- monoclinic Pb4S3 [C2/m]: SevenNet-l3i5 (machine-learned potential) average volume per atom 28.4 A^3/atom
- CaMg5Sn6, slab model of the (010) surface, film thickness ca. 14 Å, Miller indices {110} in the underlying tetragonal lattice, Zn substitution at the outermost Mg positions: GGA-PBEsol vacuum work function 4.20 eV
- TaNbAgS4, neutral tantalum vacancy (V_Ta) in a sheet, 28-atom cell, μi = μi(pure element): r²SCAN defect formation energy 5.00 eV
- tetragonal RbF2 [I4/mmm], rubidium-site strontium (Sr_Rb), site fraction 1/8: r²SCAN ΔE_sub -6.35 eV
- monoclinic Sc3Ir2Ga4 [C2/m], (1 0 0) surface plane, 8.5 Å slab: HSE (remark: doubtful: it includes the strain energy of another functional's geometry) specific surface energy 1.68 J/m2
- trigonal CaScPt2Ga2 [P-3m1], (11-20) surface plane, 8.7 Å slab: HSE12s theoretical band gap Eg 0.00 eV
- monoclinic ordered Sn0.25Ge0.75Se2 [C2]: BEEF-vdW average volume per atom 31.2 A^3/atom
- monoclinic In5AlP5As [Pm]: r²SCAN unit-cell parameter a 7.184 Å, b-axis length 4.145 Å, lattice parameter c 10.16 Å
- hcp titanium, substitutional strontium dopant (Sr_Ti), Sr doping level: 3.12%: LDA DOS within ~0.4 eV of EF 1.363 states/eV per atom
- orthorhombic CdHgZnS3 [Pmm2], zinc-site indium (In_Zn) (site 2 of 2), site fraction 1/4: PET-OMat-S (machine-learned potential) ΔE_sub 0.65 eV
- hexagonal ordered W0.4Mo0.6N [P-6m2]: PET-MAD-S 1.6 (machine-learned potential) E_f -0.35 eV atom⁻¹
- orthorhombic In2AlAs3 [C222_1], arsenic-site silicon (Si_As) (next to 2 Al and 2 In), site fraction 1/12: vdW-DF3-opt1 (remark: doubtful: it includes the strain energy of another functional's geometry) ΔE_sub 1.66 eV
- orthorhombic YSc2In3N6 [Pmmm], nitrogen-site arsenic (As_N) (next to 4 In and 2 Sc), site fraction 1/24: GGA-PBEsol ΔE_sub 2.71 eV
- Zr3S4Te2 [P3m1], neutral S vacancy (site 2 of 4), 36-atom cell, from the pure elements: HSE06+D3(BJ) (remark: doubtful: it includes the strain energy of another functional's geometry) defect formation energy 4.65 eV
- monoclinic ordered Hg0.25Zn0.75Te [Pm], neutral tellurium vacancy (V_Te) (site 4 of 4), 32-atom cell, μi = μi(pure element): LDA (remark: doubtful: it includes the strain energy of another functional's geometry) defect formation energy 2.04 eV
- cubic Cu3Ga [Pm-3m]: HISS DOS within ~0.4 eV of EF 0.223 states/eV per atom
- monoclinic Mg4Ni3Cu [C2/m]: r²SCAN DOS within ~0.4 eV of EF 0.490 states/eV per atom
- monoclinic gallium(II) selenide [C2/m], isolated sheet, 2-layer stack: rev-vdW-DF2 ionization energy 5.67 eV; vs experimental value: GaSe (P-6m2): ionisation energy = 5.4 eV (ultraviolet photoemission in ultrahigh vacuum)
- tetragonal MgGa6Al [P4/mmm]: MS0 DOS within ~0.4 eV of EF 0.358 states/eV per atom
- AgCuAl2 [P3m1], In substituting for Al (next to 3 Ag and 9 Al), 1 in 18: r²SCAN DOS within ~0.4 eV of EF 0.280 states/eV per atom
- Sc2NO [C2/c], (010) surface, 12.5 Å film: GGA-PBEsol specific surface energy 2.56 J/m2
- Sn2Ge3SeTe4 [R3m]: r²SCAN unit-cell parameter a 4.252 Å, lattice parameter c 55.53 Å, density 5.987 g/cc, ⟨dNN⟩ 2.868 Å, minimum nearest-neighbour distance 2.830 Å
- hexagonal Y3RhGa3Sn2 [P-62m], (10-10) surface plane, 18.6 Å slab: LDA DOS within ~0.2 eV of EF 0.399 states/eV per atom
- monoclinic TeSe2 [C2/m], isolated sheet, 3-layer stack: rVV10 hole effective mass mh* harmonically averaged over directions 0.203 m₀
- monoclinic TaMo10 [C2/m], (1 1 0) surface plane, 4.1 Å slab: GGA-PBEsol vacuum work function 4.17 eV
- CrPd9Ag2 [P4/mmm], Li substituting for Pd (site 1 of 4), 1 in 18: GAM (remark: not the ground state) DOS within ~0.4 eV of EF 0.980 states/eV per atom, spin polarization near the Fermi level 25.89 %, net μ_spin per cell 6.372 μ_B, max. atomic spin moment ms 3.240 μ_B
- orthorhombic GdVO3, (0 0 1) surface plane, 5.3 Å slab: PET-OMat-S (machine-learned potential) (remark: not the ground state) specific surface energy 1.25 J/m2
- tetragonal IrNi2Ge2Si [P4mm]: GGA-PBEsol average volume per atom 13.5 A^3/atom
- trigonal Ta4Nb2Si2C7P [P3m1], widely separated impurity pair: GGA-PBEsol (remark: doubtful: the cells may differ in a second way, such as a distortion that only some of them made, so their differences needn't come from the stated change) binding energy Eb of the defect pair (negative for attraction) -1.232 eV
- tetragonal ZrPtIn2 [P4/mmm]: r²SCAN DOS within ~0.4 eV of EF 0.420 states/eV per atom
- trigonal TaPtSe2Te2 [P-3m1], selenium-site arsenic (As_Se), site fraction 1/8: r2SCAN+rVV10 ΔE_sub 0.40 eV
- CoPt [P4/nmm], (110) surface, 7.6 Å film: HSE theoretical band gap Eg 0.00 eV; vs experimental value: bulk CoPt (P4/mmm): band gap = 0 eV (metallic, no gap)